Computed values

We ran HSE06+D3(BJ) on sulfur (S) [No. 152] and found that its computed band gap is 2.76 eV. As measured, S (Fddd) has a band gap of 2.5 eV.
When Ni2H [No. 166] (+1% [0001] uniaxial strain) is calculated with GGA-PBE, the lattice constant a is 2.554 Å, the lattice constant c is 12.69 Å, the density is 8.226 g/cm³, the mean distance to the nearest neighbour is 1.835 Å, the shortest distance from H to its first shell of neighbours is 1.835 Å and the longest distance from H to its first shell of neighbours is 1.835 Å.
We ran GGA-PBE on alpha-silicon nitride [No. 159] and found that its hole mass (harmonic mean over directions) is 1.419 m_e.
When LiNbO3-type zinc metatitanate [No. 161] is calculated with GGA-PBE (remark: doubtful: it includes the strain energy of another functional's geometry), the formation energy is -2.33 eV/atom. As measured, ZnTiO3 (R-3) has a formation enthalpy of -309.1 kcal/mol (298 K).
We ran GFN1-xTB (tight binding) on 8H-silicon carbide ((0001) biaxial strain, ε = +2%) and found that its volume is 11.7 Å³/atom. As measured, unstrained SiC (8-layer polytype, P63mc) has a volume of 10.34 Å³/atom (diffraction).
We ran DFT-LDA on AgIn [No. 123] ((001) biaxial strain, ε = +1.2%) (remark: without LO-TO splitting) and found that its highest zone-center phonon is 129 cm-1.
We ran GGA-PBEsol on Pb2TiSiO6 [No. 225] (remark: without LO-TO splitting) and found that its highest zone-center phonon is 773 cm-1.
When SnGeSi2Se8 [No. 143] is calculated with r²SCAN, the volume is 37.1 Å³/atom.
We ran SevenNet-l3i5 (machine-learned potential) on YSc2In2N5 [No. 12] and found that its volume is 12.8 Å³/atom.
When GaScO3 [No. 161] is calculated with GGA-PBEsol, the volume is 10.6 Å³/atom.
When Pb3F5Cl [Cmc21] (at 4.5 GPa) is calculated with GGA-PBEsol, the lattice constant a is 4.151 Å, the lattice constant b is 7.196 Å, the lattice constant c is 20.16 Å, the density is 8.297 g/cm³, the mean distance to the nearest neighbour is 2.460 Å and the mean distance from the Cl site to its 19 nearest neighbours is 3.527 Å.
We ran r²SCAN+D3(BJ) on rock-salt LiCl [Fm-3m] (+2% biaxial strain in the (001) plane) and found that its volume is 16.4 Å³/atom. As measured, unstrained LiCl (Fm-3m) has a volume of 17.00 Å³/atom (diffraction).